Calculations on TiAl (space group I41/amd) with LDA (remark: doubtful: it includes the strain energy of another functional's geometry) yield a formation energy from the elements of -0.37 eV per atom. As measured, TiAl (P4/mmm) has a formation enthalpy of -72.81 kJ/mol.
With PBEsol, we obtain for In3PAs2 (space group #6) a formation energy from the elements of -0.19 eV per atom.
With OFR2, we obtain for IrPTe (space group Pmn21) (remark: doubtful: it includes the strain energy of another functional's geometry) a formation energy from the elements of -0.52 eV per atom.
Calculations on Al2AuCa (space group #63) with r²SCAN yield a formation energy from the elements of -0.62 eV per atom.
With PET-OMat-S (machine-learned potential), we obtain for NiRb2S2 (space group #71) a formation energy from the elements of -0.82 eV per atom.
Calculations on V2MgO4 (space group #156) with vdW-DF-cx (remark: doubtful: it includes the strain energy of another functional's geometry) yield a formation energy from the elements of -2.60 eV per atom.
With r²SCAN, we obtain for In6PtSr2 (space group #164) a formation energy from the elements of -0.52 eV per atom.
Calculations on Hg4Cd3STe6 (space group #8) with PBEsol yield a formation energy from the elements of -0.26 eV per atom.
Calculations on Y3LuSi4 (space group Cm) with PET-OMat-S (machine-learned potential) yield a formation energy from the elements of -0.82 eV per atom.
Calculations on Mo4S2TeSe5 (space group #6) with r²SCAN+rVV10+SOC yield a formation energy from the elements of -0.76 eV per atom.
Calculations on CrRh3 (space group P-6m2) with PBEsol yield a formation energy from the elements of -0.07 eV per atom.
With PET-MAD-S 1.6 (machine-learned potential), we obtain for Sn2Hg3CdSi2P8 (space group #5) a formation energy from the elements of -0.07 eV per atom.
With r²SCAN, we obtain for PdYGe2 (space group #63) a formation energy from the elements of -0.77 eV per atom.
With rSCAN, we obtain for tetragonal red lead (remark: doubtful: it includes the strain energy of another functional's geometry) a formation energy from the elements of -1.26 eV per atom. Experiment gives Pb3O4 (P42/mbc) a formation enthalpy of -730.7 kJ/mol.
With rVV10, we obtain for a free-standing 2D crystal of NbAuS3 (space group #11) (1 layer) a formation energy from the elements of -0.64 eV per atom.
Calculations on half-Heusler NiScSb with PBEsol yield a formation energy from the elements of -0.95 eV per atom.
With SevenNet-0 (machine-learned potential), we obtain for Nb2LaO6 (space group #12) a formation energy from the elements of -2.86 eV per atom.
Calculations on Na2CdSiS4 (space group I-42m) with r²SCAN yield a formation energy from the elements of -1.06 eV per atom.
With BEEF-vdW, we obtain for AuPtRh2Mg4 (space group #166) (remark: doubtful: it includes the strain energy of another functional's geometry) a formation energy from the elements of -0.63 eV per atom.
Calculations on Ge3Te4 (space group #166) with r²SCAN+rVV10 yield a formation energy from the elements of -0.03 eV per atom.
With HSE06, we obtain for Mg6SeSTe4 (space group Cm) a formation energy from the elements of -1.16 eV per atom.
With PBEsol, we obtain for La3Ni7Cu2 (space group C2/m) (remark: doubtful: it relaxed to a cell whose proportions differ from the given one's by over 8%) a formation energy from the elements of -0.30 eV per atom.
With rev-vdW-DF2, we obtain for W3TaS2Se6 (space group #187) (remark: doubtful: it includes the strain energy of another functional's geometry) a formation energy from the elements of -0.72 eV per atom.
Calculations on CoAuSn2 (space group P-3m1) with optB86b-vdW (remark: doubtful: it includes the strain energy of another functional's geometry) yield a formation energy from the elements of -0.17 eV per atom.